La3Cu4In4 (I-43m) by OFR2 -> density of states within about 0.4 eV of the Fermi energy 0.511 states/eV per atom
Sn₄SSeTe₂ (No. 65), on the lattice of Ge4SSeTe2 by r²SCAN -> mean NN distance 2.856 Å, mean Sn-site bond distance (CN = 6) 2.882 Å
2H-LiTaSe2 (P63/mmc) by r²SCAN -> calculated E_g (direct) 1.544 eV
VMoB₂ (vanadium molybdenum boride) (No. 9) by r2SCAN+rVV10 (remark: doubtful: it includes the strain energy of another functional's geometry) -> ΔE relative to the Amm2 configuration 16.12 meV/atom
NaLaTi₂O₆ (sodium lanthanum titanium oxide) (No. 123) by PBEsol -> mean atomic volume 11.6 Å3/atom
Ag2AuSbTe4 (I-42m) by PBEsol -> calculated bandgap 0.00 eV
FeSi2 (Cmce), -1.5% biaxial strain in the (100) plane by GLLB-SC -> conduction-band effective mass 3.80 m_e
Pt3AgRh4 (P2/m) by PBEsol -> calculated bandgap 0.00 eV
SrHfSb₂O₈ (No. 147), on the lattice of SrHfP2O8 by PBEsol -> mean NN distance 1.957 Å, mean Sb-site bond distance (CN = 4) 1.876 Å
Nb-Cr-Pt compound NbCrPt₆ (No. 123) by PBEsol -> mean atomic volume 15.0 Å3/atom
HfSnS₃Se (No. 8), -0.8% uniaxial strain along [010] by HSE06+D3(BJ) -> calculated bandgap 0.51 eV
MnIr2Ga4 (R-3m) by PBEsol -> magnetization M 0.45 Bohr magnetons per atom
B1 YN by PET-OMat-S (machine-learned potential) (remark: without LO-TO splitting) -> top zone-centre optical mode 168 cm-1
chalcopyrite AgAlSe₂ (No. 122), -0.5% biaxial strain in the (001) plane by SevenNet-l3i5 (machine-learned potential) -> strain-induced change in total energy 0.189 meV/atom, average in-plane normal stress (+ tensile, − compressive) -0.240 GPa
NbRu₃O₈ (niobium ruthenium oxide) (No. 12) by PBEsol -> mean atomic volume 10.7 Å3/atom
BeHgCdS3 (Imm2), on the lattice of BeHgZnS3 by HSE06 -> strong optical absorption onset E_onset at 10 μm⁻¹ 3.463 eV, reflectivity R(λ = 589 nm) 20.25 %, index of refraction n for 589 nm light 2.636, k (589 nm) 0.004, index of refraction n for 193 nm light 2.786, k (193 nm) 1.415
Sb₂AsTe (No. 12) by r²SCAN -> mean atomic volume 27.9 Å3/atom
Y2Ag2MgGa2 (P1), Cm order by r²SCAN -> density of states within about 0.4 eV of the Fermi energy 0.531 states/eV per atom, ΔE relative to the C2/m configuration 38.22 meV/atom
fluorite-type LaH2 (Fm-3m) by r²SCAN -> crystal density 5.145 g/cm³, mean NN distance 2.454 Å, unit cell dimension a 5.666 Å, mean H-site bond distance (CN = 4) 2.454 Å; vs expt.: density = 5.14 g/cm³ (fcc), a = 5.667 Å (diffraction)
Sc2TeS (P4/mmm) by PET-OMAD-S (machine-learned potential) -> elastic tensor component C44 20.34 GPa, Voigt-Reuss-Hill Poisson ratio ν_VRH 0.297, polycrystalline longitudinal elastic wave velocity v_l 5.340 km s⁻¹, polycrystalline shear wave velocity 2.868 km s⁻¹, Debye temperature from elastic constants 345.4 K
C20H18 (C2), +2.4% biaxial strain in the (001) plane by r2SCAN+rVV10 -> mean atomic volume 8.8 Å3/atom; vs expt.: unstrained C20H18 (C2): volume = 9.16 Å³/atom (130 K, diffraction)
LaTiNi₂Ge₂ (lanthanum titanium nickel germanide) (No. 164) by LDA (VWN) -> density of states within about 0.2 eV of the Fermi energy 0.657 states/eV per atom
LaTlS2 (R-3m) by r²SCAN -> harmonic average of the effective mass of holes over crystal directions 0.435 m_e, Hill-averaged shear modulus G_H 22.63 GPa, VRH Young's modulus 57.95 GPa, elastic tensor component C11 81.62 GPa, elastic tensor component C12 27.74 GPa
Pb2CdHgSe4 (P3m1) by PBEsol -> harmonic average of the effective mass of holes over crystal directions 0.612 m_e
Ni2MnFe (Pmm2) by PBEsol -> heat of formation 0.01 eV atom⁻¹
SmNiRuGe₂ (samarium nickel ruthenium germanide) (No. 119) by HSE12 -> calculated bandgap 0.00 eV
MgTiF6 (R-3) by HSE06 -> mean atomic volume 14.2 Å3/atom
CaCd₅Se₆ (calcium cadmium selenide) (No. 12) by PBEsol -> heat of formation -0.72 eV atom⁻¹
3R-CaGe₂ by MACE-MPA-0 (machine-learned potential) -> Hill-averaged shear modulus G_H 35.81 GPa, VRH Young's modulus 88.65 GPa, elastic tensor component C11 97.25 GPa, elastic tensor component C12 29.59 GPa, elastic tensor component C13 32.01 GPa, elastic tensor component C33 130.7 GPa
Hf-Cr-Ru-Al compound HfCrRuAl (No. 216), spins tetrahedral by PBEsol -> largest local magnetic moment (spin contribution) 2.463 μ_B, E − E(FM start) 167.5 meV per Cr atom, density of states within about 0.4 eV of the Fermi energy 0.565 states/eV per atom
C₁₀H₆Cl₂AuI₄N₂ (No. 2), -2% biaxial strain in the (001) plane by HSE06+D3(BJ) -> density of states within about 0.4 eV of the Fermi energy 0.112 states/eV per atom, strain-induced change in total energy 0.686 meV/atom, average in-plane normal stress (+ tensile, − compressive) -0.318 GPa
CdZnSnO4 (Pmma), -2% uniaxial strain along [001] by MACE-MPA-0 (machine-learned potential) -> strain-induced change in total energy 1.714 meV/atom, stress along the uniaxial loading direction (positive for tension) -2.054 GPa